Simulation summary

WC predicts that the (001) surface of rutile HfO2 (P42/mnm) (8.0 Å film) has a computed Eg^dir of 3.301 eV. Measurements on bulk HfO2 (monoclinic, P21/c) find a smallest direct gap of 5.61 eV (powder, 300 K, diffuse reflectance).
PBE+D3(BJ) predicts that a two-dimensional crystal of monoclinic Mg2SnBr6 (magnesium tin bromide) (C2/m, No. 12) (1 layer) has a formation enthalpy of -1.4 eV/atom.
r2SCAN meta-GGA gives the (010) face of orthorhombic Rb2Pd3Se4 (rubidium palladium selenide) (Fddd, No. 70) (11.3 Å film) a computed band gap of 0.0 eV.
DFT (PBEsol) predicts that the (100) face of orthorhombic HfTiN (hafnium titanium nitride) (Cmmm, No. 65) (6.9 Å film) has a work function of 3.7 eV.
DFT-LDA gives neutral Vac_Sn in rhombohedral KRbSn2O3 (potassium rubidium tin oxide) (R-3m, No. 166) (28-atom cell, from the pure elements) (remark: doubtful: it includes the strain energy of another functional's geometry) a formation enthalpy of 4.2 eV.
LAK predicts that monoclinic CN2Nb4Ta2 (C2, No. 5) (remark: doubtful: it includes the strain energy of another functional's geometry) has an E_mix (ref. Ta6CN2 and Nb6CN2, both P-31m) of -2.335 meV atom⁻¹.
PET-OMat-S (machine-learned potential) gives the (100) face of white tin (Sn) (11.9 Å film) an E_surf of 0.4 J m⁻². In experiments on Sn (I41/amd), the mean surface energy is 0.68 J/m² (polycrystal).
MACE-MPA-0 (machine-learned potential) predicts that RbCd3HgAs3 (Pmm2) has a Debye temperature from elastic constants of 126.7 K.
revTPSS gives a neutral Se-on-Sb antisite in SnBiSbSe4 (R3m) (28-atom cell, from the pure elements) (remark: doubtful: it includes the strain energy of another functional's geometry) a formation enthalpy of 1.3 eV.
DFT (PBEsol) predicts that trigonal Ge2SSe2Sn (P3m1, No. 156) has a formation enthalpy of -0.3 eV/atom.
RPBE predicts that the (111) surface of antifluorite Li2Se (Fm-3m) (17.4 Å film) has an EA of 1.1 eV.
HSE06@PBE predicts that SrPbF4 (R-3m) has a computed Eg^dir of 6.277 eV.